Simulation summary

hexagonal LiI was studied in r2SCAN+rVV10, where its change of the mean refractive index with pressure equals 28.07 10⁻³ per GPa, its largest stress-optic coefficient equals 13.1 per TPa, its largest acousto-optic figure of merit for longitudinal sound equals 20.65 10⁻¹⁵ s³/kg and its largest Brillouin figure n⁷p²/ρv equals 204.6 10⁻⁹ m² s/kg.
SrPb2Sn (space group P3m1) was studied in r2SCAN, from the optical spectrum, where its plasma energy of the free electrons equals 2.87 eV.
wurtsalt ZnZrN2 was studied in r2SCAN, where its magnetic moment equals 0.0 μB per atom.
alpha-ZrNCl (space group Pmmn) was studied in r2SCAN+D4, where its density equals 3.90 g/cm³ and its energy above competing phases equals 50 meV/atom.
Within r2SCAN, KSrBi2O6 (space group I-42m) is found to have a magnetic moment of 0.0 μB per atom.
Within optB86b-vdW, CsNa2Au3P2 (space group R-3m) is found to have a calculated band gap of 0.4 eV.
Within PBEsol, PdTeS (space group Pca21) is found to have a magnetic moment of 0.0 μB per atom.
Li2BiInS4 (space group C2/c) was studied in r2SCAN, where its volume equals 20 Å³ per atom.
Sc2PtAu (space group P4/mmm) was studied in r2SCAN, where its volume equals 19 Å³ per atom.
Measurements on La4Ti3O12 (R-3) find a volume of 12.33 Å³/atom (diffraction). La4Ti3O12 (space group R-3) was studied in r2SCAN, where its volume equals 12 Å³ per atom.
TaO2(ClO2) (space group P21) was studied in r2SCAN+rVV10, where its calculated least direct gap equals 2.78 eV.
Within r2SCAN, Li3ZrN2 (space group R-3m) is found to have a volume of 11 Å³ per atom.
Li2PdSb (space group F-43m) was studied in r2SCAN, from the optical spectrum, where its plasma energy of the free electrons equals 6.01 eV.
Within r2SCAN, Ca6PbSBr6Cl6 (space group R-3) (temperature: 200) is found to have a lattice thermal conductivity in its best direction at 200 K by the Boltzmann equation in r2SCAN of 1.35 W/(m K), a lattice thermal conductivity in its worst direction at 200 K by the Boltzmann equation in r2SCAN of 1.08 W/(m K), a ratio of the best direction's lattice thermal conductivity to the worst's at 200 K by the Boltzmann equation in r2SCAN of 1.25, a mean lattice thermal conductivity with one isotope of each element at 200 K by the Boltzmann equation in r2SCAN of 1.18 W/(m K), a mean width of the phonons, as a share of their frequency, at 200 K by the Boltzmann equation in r2SCAN of 2.1 % and a share of the lattice thermal conductivity that is tunnelling between modes at 200 K by the Boltzmann equation in r2SCAN of 13 %.
Within PBEsol, from the Fermi surface, AuTh2N2 (space group I4/mmm) is found to have a mean plasma frequency of 3.37 eV.
Within Boltzmann equation in PET-MAD, on a structure that the potential relaxed and DFT didn't, LaAsO4 (space group P21/c) (temperature: 300) is found to have a mean lattice thermal conductivity at 300 K by the Boltzmann equation in a learned potential of 2.30 W/(m K), a lattice thermal conductivity in its best direction at 300 K by the Boltzmann equation in a learned potential of 2.65 W/(m K), a lattice thermal conductivity in its worst direction at 300 K by the Boltzmann equation in a learned potential of 2.09 W/(m K), a ratio of the best direction's lattice thermal conductivity to the worst's at 300 K by the Boltzmann equation in a learned potential of 1.27, a mean lattice thermal conductivity with one isotope of each element at 300 K by the Boltzmann equation in a learned potential of 2.30 W/(m K) and a mean width of the phonons, as a share of their frequency, at 300 K by the Boltzmann equation in a learned potential of 2.6 %.
Within r2SCAN+rVV10, IrTeCl (space group C2/m) is found to have a volume of 24 Å³ per atom.
Within PBEsol, HgSb2 (space group P-3m1) is found to have a formation energy of 0.0 eV per atom.
Lu2BiSbS6 (space group R3) was studied in r2SCAN+D4, where its formation energy equals -1.3 eV per atom.
AgTcO3 (space group Pm-3m) was studied in r2SCAN, where its largest atomic moment equals 0.74 μB, its magnetisation equals 0.00 T, its size of the spin polarisation at Fermi level equals 0.0 % and its lead of parallel spins over the best other order equals -49 meV per magnetic atom.
PbHgZrS4 (space group I-4) was studied in r2SCAN with spin-orbit coupling, where its linear coefficient of the valence edge's spin splitting in r2SCAN equals 0.09 eV Å and its valley splitting of the valence edge in r2SCAN equals 0.000 meV.
Ca4P2O (space group I4/mmm) was studied in HSE06, where its calculated least direct gap equals 2.29 eV.
Within phonons alone in PBEsol, at 300 K, Ir2BeGa (space group Fm-3m) is found to have a mean free path of electrons at 300 K of 38.7 nm.
Within r2SCAN, CsHg2 (space group Imma) is found to have a density of 7.72 g/cm³, an energy above competing phases of -18 meV/atom, a cohesive energy of 0.83 eV/atom and a states at Fermi level of 0.65 per eV per atom.